DFT results

InPd₂Ta in P4/mmm by HSE06 hybrid DFT (remark: without LO-TO splitting) → highest zone-center phonon 182 cm-1
ordered Ga₀.₅In₀.₅As₀.₅P₀.₂₅Sb₀.₂₅ in P2 by GGA-PBEsol (remark: without LO-TO splitting) → highest zone-center phonon 305 cm-1
AuCu₄Zr in F4̄3m, +1.6% biaxial strain in the (111) plane by HISS (remark: without LO-TO splitting) → highest zone-center phonon 312 cm-1
ordered CuGaS₀.₅Te₁.₅ in C2, +2% biaxial strain in the (001) plane, other dimensions held by HSE06 hybrid DFT (remark: without LO-TO splitting) → highest zone-center phonon 289 cm-1
RaMgPH in P3m1 by PET-MAD-S 1.6+D3(BJ) (machine-learned potential) (remark: without LO-TO splitting) → highest zone-center phonon 1052 cm-1
PtS₂Se₂Sn in C2/m, +1.6% uniaxial strain along [001] by r2SCAN+D3(BJ) (remark: without LO-TO splitting) → highest zone-center phonon 322 cm-1
ordered Zn₀.₅Hg₀.₅SnP₁.₅Sb₀.₅ in P1 by PET-OMAD-S (machine-learned potential) (remark: without LO-TO splitting) → highest zone-center phonon 326 cm-1
Al₃S₄SbSe₂ in Cm by SevenNet-0 (machine-learned potential) (remark: without LO-TO splitting) → highest zone-center phonon 434 cm-1
PbSe₂Zn in Pmn2₁ by r2SCAN meta-GGA (remark: without LO-TO splitting) → highest zone-center phonon 222 cm-1
zincblende beryllium selenide, -1.2% biaxial strain in the (111) plane by GGA-PBEsol (remark: without LO-TO splitting) → highest zone-center phonon 530 cm-1 [lab value: BeSe (F-43m): highest zone-centre phonon = 501 cm⁻¹ (film, Raman scattering)]
Cd₂MgS₂Se in Imm2 by r2SCAN meta-GGA (remark: without LO-TO splitting) → highest zone-center phonon 334 cm-1
CdMg₂S₂Se in R3m by HISS (remark: without LO-TO splitting) → highest zone-center phonon 350 cm-1